According to DFT (r2SCAN), ZrTc2 (space group P63/mmc) has a volume of 17.0 Å³ per atom. Experiment gives ZrTc2 (P63/mmc) a volume of 17.01 Å³/atom (diffraction). At the r2SCAN+rVV10 level, Bi2InSe4I (space group R3m) shows a density of 6.45 g/cm³ and a cohesive energy of 3.01 eV/atom. At the DFT (r2SCAN) level, TaBa2SbO6 (space group R3, No. 146) shows a static dielectric constant of 26.3. According to DFT (r2SCAN), ilmenite-type sodium bismuthate has a volume of 14.3 Å³ per atom. Measurements on it find a volume of 14.30 Å³/atom (diffraction).